Calculated properties

DFT (r2SCAN) predicts that alpha-rhombohedral B ([11-20] axis strained uniaxially by -0.75%) has a volume of 7.2 Å³/atom. Experimentally, unstrained B (R-3m) has a volume of 7.32 Å³/atom (diffraction).

PET-OMat-S (machine-learned potential) gives NbHfN2 [P-6m2] (1/1 SL) a volume of 11.3 Å³/atom.

SevenNet-l3i5 (machine-learned potential) predicts that Zn2LaMgGe2 [P-3m1] has a lowest optical phonon at the zone centre (negative if imaginary) of -75.41 cm⁻¹.

Stillinger-Weber (force field) predicts that CdZn5S4Te2 [Cm] has a shear modulus (Hill average) of 33.12 GPa, a Young's modulus (Hill average) of 87.31 GPa, a highest zone-centre vibration of the computed cell of 445.1 cm⁻¹, an energy of mixing from Zn3S2Te and Cd3S2Te in the Imm2 structure of 11.88 meV/atom, a Poisson's ratio (Hill average) of 0.318 and a longitudinal speed of sound in a polycrystal of 5.059 km/s.

vdW-DF-cx predicts that ScSe [F-43m] has a density of states within about 0.2 eV of the Fermi level of 0.660 states/eV per atom, a mean Fermi velocity of 4.159 10⁵ m/s and an energy relative to the P63/mmc structure of 457.4 meV/atom.

HLE16 predicts that Sc3LuO6 [R3] has a mean electronic relative permittivity of 4.295, a long-wavelength refractive index (mean over directions) of 2.072 and a birefringence (extraordinary less ordinary index) of -0.076.

vdW-DF2 gives InCdPS [R3m] (remark: doubtful: the gap is so narrow that the bands may be crossed or inverted) a calculated smallest direct gap of 0.113 eV.

hybrid DFT (HSE06) gives In4AsBi3 [R3m] an energy of formation of -0.10 eV/atom.

DFT (r2SCAN) predicts that ZnCu3Y2 [Cm] has an energy of formation of -0.30 eV/atom.

DFT (LDA) predicts that NbAu3Te4 [P-43m] (remark: doubtful) has a mean electronic relative permittivity of 10.94 and a long-wavelength refractive index (mean over directions) of 3.308.

vdW-DF-cx gives Al2PdY [Cmcm] (remark: doubtful: it includes the strain energy of another functional's geometry) an energy of formation of -0.81 eV/atom.

DFT (r2SCAN) predicts that HfSnSiGeO7 [P1] ([001] axis strained uniaxially by -2.4%) has a lowest optical phonon at the zone centre (negative if imaginary) of 68.75 cm⁻¹, a mean electronic relative permittivity of 3.980 and a long-wavelength refractive index (mean over directions) of 1.995.

DFT (PBEsol) predicts that In2AlN3 [Imm2] has a volume of 13.6 Å³/atom.

MS-B86bl gives Au2B [P63/mmc] a volume of 14.2 Å³/atom.

DFT (PBEsol) gives In2AuCu2 [P3m1] (cell parameters taken from Ni2AuIn2) a phonon-limited resistivity at 300 K of 6.4 μΩ cm.

hybrid DFT (HSE06) gives VTl3O4 [Imm2] a calculated band gap of 3.38 eV.

vdW-DF-cx gives NaBaAgVSe4 [I-4] a net moment of 0.12 μB/atom.

PET-MAD-S 1.6 (machine-learned potential) gives CsF3 [R-3m] (remark: without LO-TO splitting) a top optical phonon of 462 cm-1.

hybrid DFT (HSE06) gives Zr5SiN8 [R-3m] (remark: doubtful: the cell and its end members may not have kept one structure) an energy of mixing from Si3N4 and Zr3N4 in the Fd-3m structure of 184.4 meV/atom.

hybrid DFT (HSE06) predicts that ZrZnO3 [R3c] has a calculated smallest direct gap of 5.527 eV.

DFT (r2SCAN) predicts that Al3Pd4 [Immm] has a volume of 14.6 Å³/atom.

LAK gives PdCu2Ir2 [C2/m] (remark: doubtful: it includes the strain energy of another functional's geometry) an energy of mixing from Ir2Pd3 and Ir2Cu3 in the R-3m structure of -44.57 meV/atom.

HSE12s gives CdZnZrLu [I4/mmm] a lowest optical phonon at the zone centre (negative if imaginary) of 79.52 cm⁻¹.

PET-OMat-S (machine-learned potential) predicts that CoPdNi4 [P3m1] has an energy of formation of 0.05 eV/atom.

DFT (r2SCAN) predicts that AlGaCu2Ca [I-4m2] has a resistivity from phonons at 300 K (in the basal plane) of 8.930 μΩ cm, a resistivity from phonons at 300 K (along c) of 14.05 μΩ cm, an electron-phonon coupling constant λ of 0.397 and an electrons' mean free path at 300 K of 9.917 nm.

DFT (LDA) predicts that AgScTe2 [P-42_1m] has an energy of formation of -0.79 eV/atom.

rVV10 predicts that Sn2MoS2Se4 [P-3m1] has an energy of formation of -0.33 eV/atom.

HSE06+BSE predicts that AlLaO3 [R-3] (remark: doubtful) has a binding energy of the lowest direct exciton of 0.805 eV, an energy of the lowest bright exciton of 5.111 eV and a refractive index at 589 nm with excitons of 2.082. Experimentally, AlLaO3 (phase not stated) has a refractive index of 4.98 (at 299792 nm, at 1 THz).

TM predicts that TiIn [P4/mmm] has a density of states within about 0.2 eV of the Fermi level of 0.784 states/eV per atom and a mean Fermi velocity of 3.722 10⁵ m/s.

DFT (PBEsol) predicts that GaAuHf [F-43m] (remark: doubtful) has a mean electronic relative permittivity of 20.56 and a long-wavelength refractive index (mean over directions) of 4.534.

rev-vdW-DF2 predicts that AlW2 [I4/mmm] has a density of states within about 0.2 eV of the Fermi level of 0.727 states/eV per atom and a mean Fermi velocity of 3.787 10⁵ m/s.

DFT (PBEsol) gives Y2SiS [I4_1/amd] a bulk modulus of 82 GPa.